La2U2Se9 (Pmma): theory against experiment

### Volume
| source | value | notes |
|---|---|---|
| r²SCAN+rVV10 | 24.67 Å³/atom | calculated |
| expt. | 25.22 Å³/atom | 100 K, diffraction |